{"formula": "hexagonal tungsten carbide", "sg": "P-6m2", "case": "+0.75% biaxial strain in the (11-20) plane", "xc": "GGA-PBEsol", "volume [Å³/atom]": 10.4, "measured": "unstrained WC (P-6m2): volume 10.38 Å³/atom (300 K, diffraction)"}
{"formula": "ordered Hf0.25Zr0.25Ti0.5O2", "sg": "Cm", "case": "-2.4% biaxial strain in the (001) plane", "xc": "SevenNet-l3i5 (machine-learned potential)", "volume [Å³/atom]": 13.0}
{"formula": "ordered Ga1.5Al1.5P2N", "sg": "P3m1", "xc": "GGA-PBEsol", "volume [Å³/atom]": 16.8}
{"formula": "Mo-Mn-Cr-Ni compound Mo4Mn5CrNi2", "sg": "C2/m", "xc": "SOGGA", "volume [Å³/atom]": 11.9}